potassium strontium protactinium telluride K2SrPaTe4 (space group #10) / r²SCAN+rVV10 / enthalpy of formation: -1.4 eV atom⁻¹
LaScCu2Si2 (space group P-3m1) / r2SCAN meta-GGA / enthalpy of formation: -0.7 eV atom⁻¹
strontium manganese aluminum telluride Sr2MnAlTe5 (space group #36) / r²SCAN+rVV10 / enthalpy of formation: -1.1 eV atom⁻¹
lithium nickel fluoride Li5NiF8 (space group #65) / r²SCAN+U / enthalpy of formation: -2.8 eV atom⁻¹
SrMg14FeO16 (space group Pmmm) / r²SCAN+U / enthalpy of formation: -2.8 eV atom⁻¹
Cs2LiCeF6 (space group Fm-3m) / r²SCAN+U / enthalpy of formation: -3.6 eV atom⁻¹
MnAl2Po4 (space group I-42m) / r²SCAN+rVV10 / enthalpy of formation: -0.3 eV atom⁻¹
intermetallic La2Cu5Ga3 (space group #72) / r2SCAN meta-GGA / enthalpy of formation: -0.4 eV atom⁻¹
Na2Ti6O13 (space group C2/m) / r2SCAN meta-GGA / enthalpy of formation: -3.2 eV atom⁻¹; vs observed: formation enthalpy -6320 kJ/mol (powder, 298.15 K, hydrofluoric acid solution calorimetry)
intermetallic Au7Zn3 (space group #12) / r2SCAN meta-GGA / enthalpy of formation: -0.2 eV atom⁻¹
ScVCu4Al2 (space group I41/amd) / r2SCAN meta-GGA / enthalpy of formation: -0.3 eV atom⁻¹
C12H16N2O4 (space group #2) / r²SCAN+rVV10 / enthalpy of formation: -0.2 eV atom⁻¹
ReTe2 (space group P-1) / r²SCAN+rVV10 / enthalpy of formation: -0.1 eV atom⁻¹
intermetallic Mg6PtAg (space group #166) / r2SCAN meta-GGA / enthalpy of formation: -0.3 eV atom⁻¹
intermetallic Cu6AuZn12 (space group #148) / r2SCAN meta-GGA / enthalpy of formation: -0.1 eV atom⁻¹
intermetallic Ce2CoRu3 (space group #166) / r2SCAN meta-GGA / enthalpy of formation: -0.3 eV atom⁻¹
BaYCuTeS2 (space group Cmcm) / r²SCAN+rVV10 / enthalpy of formation: -1.8 eV atom⁻¹
Mn17Si2C4 (space group #11) / r2SCAN meta-GGA / enthalpy of formation: -0.1 eV atom⁻¹
strontium silver antimonide SrAgSb (space group #11) / r²SCAN+rVV10 / enthalpy of formation: -0.8 eV atom⁻¹
manganese uranium plutonium oxide Mn2UPuO8 (space group #65) / r²SCAN+U / enthalpy of formation: -2.7 eV atom⁻¹
SrZr(AsO4)2 (space group #164) / r2SCAN meta-GGA / enthalpy of formation: -2.3 eV atom⁻¹
scandium chromium boride ScCr2B6 (space group #191) / r2SCAN meta-GGA / enthalpy of formation: -0.6 eV atom⁻¹
manganese iron copper nitride MnFe2CuN (space group #123) / r2SCAN meta-GGA / enthalpy of formation: -0.1 eV atom⁻¹
troilite (iron(II) sulfide) / r2SCAN meta-GGA / enthalpy of formation: -0.5 eV atom⁻¹; vs observed: formation enthalpy -100 kJ/mol (α, 298 K)
RbHgTaBr6 (space group P-31c) / r²SCAN+rVV10 / enthalpy of formation: -1.1 eV atom⁻¹
P2Te (space group C2/m) / r²SCAN+rVV10 / enthalpy of formation: 0.1 eV atom⁻¹
intermetallic VFe3Ni12 (space group #123) / r2SCAN meta-GGA / enthalpy of formation: -0.1 eV atom⁻¹
La3Co2Ge4 (space group C2/m) / r2SCAN meta-GGA / enthalpy of formation: -0.7 eV atom⁻¹
C15H15BrN2O3 (space group #2) / r²SCAN+rVV10 / enthalpy of formation: -0.2 eV atom⁻¹
intermetallic BaCo2Ga3Al6 (space group #191) / r2SCAN meta-GGA / enthalpy of formation: -0.4 eV atom⁻¹
Cm3PS2 (space group #71) / r2SCAN meta-GGA / enthalpy of formation: -2.0 eV atom⁻¹
barium cobalt ruthenium oxide Ba3CoRu2O9 (space group #164) / r²SCAN+U / enthalpy of formation: -2.2 eV atom⁻¹